Crystal  Symmetry  Case  measured  Functional  Calculated smallest valence-to-conduction band gap at the same k-point [eV]
α-aluminum hydride  -  (0001)-plane biaxial strain: -0.75%  unstrained AlH3 (R-3c): optical gap = 3.72 eV (powder, UV-vis diffuse reflectance absorption edge)  GW (G₀W₀@PBE)  4.710
zinc-blende CdTe  F-43m  at 4.5 GPa  CdTe (F-43m) at ambient pressure: band gap = 1.56 eV (0 K)  HSE03  1.571
rock-salt SrSe  Fm-3m  -1.6% uniaxial strain along [110]  unstrained SrSe (NaCl type, Fm-3m): smallest direct gap = 4.47 eV (single crystal, 2 K, direct gap at X point)  PBE0@PBE  4.328
Sc2AlN3  I4/mmm, #139  -  -  HSE06 hybrid DFT  1.422
La2Se2S  P-3m1  -  -  HSE06@PBE  2.761
antifluorite rubidium telluride  -  -  -  DFT (PBE)  2.110
2H-tin disulfide  P-3m1, #164  -  smallest direct gap = 2.88 eV (optical measurement)  GW (G₀W₀@PBE)  2.461
Sc2InN3  I4/mmm  -  -  PW91  0.572
gahnite (zinc aluminate)  -  at p = 3 GPa  -  HSE06@PBE  6.081
SiO2 (silica)  Cc, #9  -  SiO2 (P42/mnm): optical gap = 8.75 eV (single crystal, 290 K, optical absorption threshold)  GW (G₀W₀@PBE)  8.822
BaMg2Sb2  P-3m1, #164  at p = 4.5 GPa  -  HSE06@PBE  2.106
2H-silicon  -  -  Si (Fd-3m): smallest direct gap = 3.4 eV (300 K)  GW (G₀W₀@PBE)  1.636
zinc-blende indium antimonide  -  at p = 6 GPa  InSb (sphalerite, F-43m) at ambient pressure: band gap = 0.18 eV (at Γ)  PBEsol0  1.484
rutile germanium dioxide  P42/mnm, #136  initial structure: rutile  band gap = 4.68 eV (rutile)  HSE06 hybrid DFT  3.560
bromellite (beryllium oxide)  -  -  band gap = 10.6 eV  DFT (PBE)  7.644
half-Heusler NbRuSb  -  -  -  TPSS  1.470
CsAu  Pm-3m  -2.4% biaxial strain in the (110) plane  -  RPBE+D3  1.957
GaBP2  P3m1, #156  -  -  GW (G₀W₀@PBE)  1.782
Zn2SeTe  P-4m2  -  ZnSe0.5Te0.5 (alloy, F-43m): band gap = 2.12 eV  DFT-LDA  0.948
SnGeSi4  I-4m2, #119  (001)-plane biaxial strain: +1.5%  -  GW (G₀W₀@PBE)  0.661
B3 zinc oxide  -  -  band gap = 3.27 eV (zinc blende)  HSEsol  2.285
zinc-blende ZnSe  -  at p = 0.5 GPa  ZnSe (zincblende, F-43m) at ambient pressure: band gap = 2.7 eV (298 K)  AM05  1.347
c-boron phosphide  -  -  BP (F-43m): smallest direct gap = 4.25 eV (film, photo- and electroreflectance)  r2SCAN meta-GGA  3.646
CdCl2-type CdBr2  R-3m  at 4 GPa  CdBr2 (R-3m) at ambient pressure: band gap = 4.5 eV  HSE06@PBE  4.051
magnesium aluminate spinel  Fd-3m, #227  (001)-plane biaxial strain: -4.5%  -  PBE0@PBE  8.178
perovskite potassium tantalate  -  (001)-plane biaxial strain: -1.2%  unstrained KTaO3 (Pm-3m): smallest direct gap = 4.35 eV (single crystal, spectroscopic ellipsometry)  HSE06@PBE  4.582
cubic gallium arsenide  -  -  band gap = 1.43 eV (bulk)  GW (G₀W₀@PBE)  1.336
LiISe3  P63, #173  -  -  PBE0  2.977
ceria (CeO2)  Fm-3m, #225  +2.25% equibiaxial strain in (001), other strain components zero  unstrained CeO2 (cubic fluorite, Fm-3m): smallest direct gap = 3.27 eV (powder, UV-vis absorption)  HSE06 hybrid DFT  3.406
matlockite-type CaFCl  -  (001)-plane biaxial strain: -1.5%  -  DFT (PBEsol)  5.515
ordered Mg0.5Zn0.5O  P-6m2, #187  (0001)-plane biaxial strain: +1%  Mg0.5Zn0.5O (alloy, P63mc): band gap = 4.5 eV (film)  GW (G₀W₀@PBE)  3.746
Cs3Bi (cesium bismuthide)  Fm-3m, #225  -  -  GW (G₀W₀@PBE)  1.299